Within r²SCAN, Ga5InSb6 (P3m1, No. 156) (-1% biaxial strain in the (10-10) plane) (remark: without LO-TO splitting) is found to have a highest optical phonon frequency at Γ of 225 cm^-1.
AlAsGaN (P3m1, No. 156) (at 3 GPa) was studied in LDA, where its mean density of states in a window of roughly ±0.2 eV centred on EF equals 0.139 states/eV per atom.
Within PET-MAD-S 1.6 (machine-learned potential), ClF2K (R-3m, No. 166) is found to have an atomic volume of 23.0 Å³ per atom.
Within HSE06, InO4Ta (C2/m, No. 12) is found to have a calculated direct band gap of 5.744 eV.
Mg2STe (I-42d) was studied in SCAN+rVV10, where its atomic volume equals 27.3 Å³ per atom.
Ag2Hf (P6/mmm, No. 191) was studied in PBEsol, where its c13 equals 68.64 GPa, its c33 equals 233.8 GPa, its c44 equals 31.71 GPa, its polycrystalline Poisson's ratio ν (Hill average) equals 0.334, its speed of sound (longitudinal, polycrystalline) equals 4.014 km/s and its speed of sound (shear waves, polycrystal) equals 2.003 km/s.
KRhTe2 (P-3m1) was studied in OFR2, where its conduction-band effective mass equals 0.28 m₀.
Within PBEsol, BaGaLiNi (R3m, No. 160) is found to have a Debye temperature from elastic constants of 195.6 K.
InN2Sc (I41/amd, No. 141) (at 7.5 GPa) was studied in r²SCAN (remark: without LO-TO splitting), where its highest optical phonon frequency at Γ equals 547 cm^-1.
Within LDA, wurtzite SeZn (P63mc, No. 186) is found to have an atomic volume of 21.7 Å³ per atom. When SeZn (P63mc) is measured, the volume is 22.39 Å³/atom (diffraction).
Within PBEsol, ZrSc2Pt3Pd3In3 (Imm2) (+2% biaxial strain in the (100) plane) is found to have a mean density of states in a window of roughly ±0.4 eV centred on EF of 0.524 states/eV per atom, a strain energy Es of 9.311 meV per atom and a mean in-plane stress σ∥ (positive = tensile) of 4.129 GPa.
Within LDA, Sc4S4TeSe (Imm2) (remark: doubtful: it includes the strain energy of another functional's geometry) is found to have a formation energy per atom of -1.46 eV/atom.
HgLaYZn (F-43m, No. 216) was studied in PBEsol+SOC, where its lowest zone-centre optic mode frequency (negative when imaginary) equals 70.90 cm^-1.
As3Cs2Mg4Na2Sb (I4mm, No. 107) (-1.2% biaxial strain in the (001) plane) was studied in r²SCAN, where its lattice constant a equals 6.343 Å, its unit-cell edge length c equals 18.06 Å, its mass density equals 3.453 g cm⁻³, its average distance from each atom to its closest neighbor equals 2.956 Å, its minimum distance from Mg to its nearest neighbors equals 2.660 Å and its maximum first-shell bond length around magnesium equals 3.292 Å.
Fr2Hg2Li2Se3Te (C2, No. 5) was studied in HSE06 (remark: doubtful: it includes the strain energy of another functional's geometry), where its mixing enthalpy with respect to I-4m2 FrLiHgSe2 and I-4m2 FrLiHgTe2 equals 6.009 meV per atom.
Mo3NbTi2 (Pm, No. 6) was studied in SOGGA, where its atomic volume equals 15.6 Å³ per atom.